{"formula": "alpha-AgGaO2", "case": "ε_biax = -2% in the (0001) plane", "measured": "unstrained AgGaO2 (α, delafossite, R-3m): band gap = 2.38 eV", "xc": "LAK", "calculated bandgap [eV]": 1.21}
{"formula": "AsBr5ClMgRb", "sg": "P1, triclinic", "xc": "GW (G₀W₀@r2SCAN)", "calculated bandgap [eV]": 5.02}
{"formula": "AgGeSeS2", "sg": "C2/m", "case": "+3% biaxial strain in the (001) plane", "xc": "v2-sregTM", "calculated bandgap [eV]": 0.00}
{"formula": "CuIn", "sg": "P63/mmc, hexagonal", "case": "+3% [1-100] uniaxial strain, lateral dimensions fixed", "xc": "r2SCAN+D3(BJ)", "calculated bandgap [eV]": 0.00}
{"formula": "AgAl2Zr", "sg": "P4/mmm, tetragonal", "xc": "HISS", "calculated bandgap [eV]": 0.00}
{"formula": "wurtzite MgTe", "measured": "band gap = 3.49 eV (β, wurtzite, direct)", "xc": "r²SCAN", "calculated bandgap [eV]": 3.16}
{"formula": "MoSe4Zn", "sg": "P2/c, monoclinic", "xc": "HSE", "calculated bandgap [eV]": 0.00}
{"formula": "β-Cu3Ti", "xc": "GGA-PBEsol", "calculated bandgap [eV]": 0.00}
{"formula": "L-FMg2N", "xc": "GW (G₀W₀@PBEsol)", "calculated bandgap [eV]": 4.05}
{"formula": "2H-S2Sn", "case": "external pressure of 4.5 GPa", "measured": "S2Sn (P-3m1) at ambient pressure: band gap = 2.17 eV", "xc": "N12-SX", "calculated bandgap [eV]": 2.00}
{"formula": "CSi", "sg": "Imm2, orthorhombic", "case": "ε_biax = +1.5% in the (010) plane", "measured": "unstrained CSi (4H, P63mc): band gap = 3.26 eV (below 5 K)", "xc": "HSE", "calculated bandgap [eV]": 1.21}
{"formula": "AuPt2Zn", "sg": "P4/mmm", "xc": "HSE", "calculated bandgap [eV]": 0.00}
{"formula": "Si6VWZr", "sg": "Fmm2, orthorhombic", "xc": "HSE12s", "calculated bandgap [eV]": 0.00}
{"formula": "KN2Ta", "sg": "I-42d, tetragonal", "measured": "KN2Ta (Pbca): band gap = 2.5 eV (powder, diffuse reflectance)", "xc": "evGW0@r2SCAN", "calculated bandgap [eV]": 3.75}
{"formula": "InSn", "sg": "P4/mmm, tetragonal", "case": "uniaxial strain ε = -2% along [100]", "measured": "unstrained InSn (phase not stated): band gap = 0 eV (a metal, no gap)", "xc": "r²SCAN", "calculated bandgap [eV]": 0.00}
{"formula": "Cs4Cu4SeTe3", "sg": "Cm, monoclinic", "case": "-4.5% [100] uniaxial strain, lateral dimensions fixed", "xc": "evGW@r2SCAN", "calculated bandgap [eV]": 2.26}